DFT results

formula; space group; system; theory; result; experimental value
In₃GaTe₂Se₂; P3m1, #156; neutral Ga vacancy, supercell of 32 atoms; r2SCAN; maximum atom-resolved spin moment 0.071 μB; -
MoSi2-type Hf₂Cu; I4/mmm, #139; -; PBEsol; volume 18.0 Å^3/atom; volume 18.64 Å³/atom (diffraction)